DFT results

GGA-PBE run on half-Heusler TiPtSn finished: density = 9.958 g/cm³, mean distance to the nearest neighbour = 2.696 Å, lattice constant a = 6.225 Å, mean distance from the Sn site to its 4 nearest neighbours = 2.696 Å [measured: a = 6.16 Å (diffraction)]
GGA-PBE run on LiF in Fm-3m finished: density = 2.577 g/cm³, mean distance to the nearest neighbour = 2.029 Å, lattice constant a = 4.059 Å, mean distance from the Li site to its 6 nearest neighbours = 2.029 Å [measured: density 2.635 g/cm³ (cubic, 293 K), a = 4.02 Å (sodium chloride structure, 298 K)]
r2SCAN+D3(BJ) run on Au8TeS3Se4 in P3m1 finished: density = 9.181 g/cm³, mean distance to the nearest neighbour = 2.460 Å, lattice constant a = 4.287 Å, lattice constant c = 24.04 Å, mean distance from the Au site to its 4 nearest neighbours = 2.572 Å
GGA-PBE run on ordered Sc0.75In0.25N in P-43m finished: density = 4.259 g/cm³, mean distance to the nearest neighbour = 2.121 Å, lattice constant a = 4.921 Å, mean distance from the Sc site to its 4 nearest neighbours = 2.111 Å
GGA-PBEsol run on AlCu in P-6m2 finished: density = 5.633 g/cm³, mean distance to the nearest neighbour = 2.574 Å, lattice constant a = 2.762 Å, lattice constant c = 4.040 Å, mean distance from the Al site to its 12 nearest neighbours = 2.668 Å [measured: AlCu (η, C2/m): density 5.31 g/cm³]
GGA-PBEsol run on ZrSnSi2O8 in Pm finished: density = 3.217 g/cm³, mean distance to the nearest neighbour = 1.748 Å, lattice constant a = 4.155 Å, lattice constant b = 5.898 Å, lattice constant c = 8.300 Å, β of the conventional cell = 90.49 °
GGA-PBEsol run on Na2HgGeO4 in Pmm2 finished: density = 6.665 g/cm³, mean distance to the nearest neighbour = 2.095 Å, lattice constant a = 2.966 Å, lattice constant b = 4.297 Å, lattice constant c = 7.491 Å, mean distance from the Hg site to its 6 nearest neighbours = 2.397 Å
GGA-PBE run on HfPtSi in F-43m finished: density = 11.71 g/cm³, mean distance to the nearest neighbour = 2.645 Å, lattice constant a = 6.108 Å, mean distance from the Hf site to its 4 nearest neighbours = 2.645 Å
GGA-PBEsol run on ordered HgSe0.5Te0.5 in P2 finished: density = 9.096 g/cm³, mean distance to the nearest neighbour = 2.647 Å, lattice constant a = 7.650 Å, lattice constant b = 4.393 Å, lattice constant c = 9.904 Å, β of the conventional cell = 90.18 °
GGA-PBEsol run on ScRuFe2O6 in R3 finished: density = 5.648 g/cm³, mean distance to the nearest neighbour = 1.960 Å, lattice constant a = 5.048 Å, lattice constant c = 14.13 Å, mean distance from the Sc site to its 6 nearest neighbours = 2.093 Å
r2SCAN+D3(BJ) run on Re4S4SeTe3 in Pm finished: density = 8.859 g/cm³, mean distance to the nearest neighbour = 2.463 Å, lattice constant a = 5.872 Å, lattice constant b = 3.134 Å, lattice constant c = 13.76 Å, β of the conventional cell = 98.85 °
GGA-PBEsol run on Cs2HfVBr6 in P-3m1 finished: density = 5.393 g/cm³, mean distance to the nearest neighbour = 2.838 Å, lattice constant a = 7.768 Å, lattice constant c = 5.743 Å, mean distance from the V site to its 8 nearest neighbours = 2.691 Å
GGA-PBEsol run on cubic ZrC finished: density = 6.737 g/cm³, mean distance to the nearest neighbour = 2.334 Å, lattice constant a = 4.669 Å, mean distance from the Zr site to its 6 nearest neighbours = 2.334 Å [measured: density 6.73 g/cm³ (cubic, 293 K), a = 4.685 Å]
GGA-PBE run on Pr3InC in Pm-3m finished: density = 7.104 g/cm³, mean distance to the nearest neighbour = 2.732 Å, lattice constant a = 5.046 Å, mean distance from the In site to its 12 nearest neighbours = 3.568 Å [measured: a = 5.09 Å (cubic antiperovskite)]
r²SCAN run on AlTaO4 in P-4m2 finished: density = 7.667 g/cm³, mean distance to the nearest neighbour = 1.901 Å, lattice constant a = 3.382 Å, lattice constant c = 5.150 Å, mean distance from the Al site to its 4 nearest neighbours = 1.902 Å [measured: AlTaO4 (alumotantite, Pbcn): density 7.47 g/cm³]
GGA-PBE run on GaAlNSb in Pmm2 finished: density = 5.047 g/cm³, mean distance to the nearest neighbour = 2.154 Å, lattice constant a = 3.171 Å, lattice constant b = 4.111 Å, lattice constant c = 5.866 Å, mean distance from the Sb site to its 4 nearest neighbours = 2.814 Å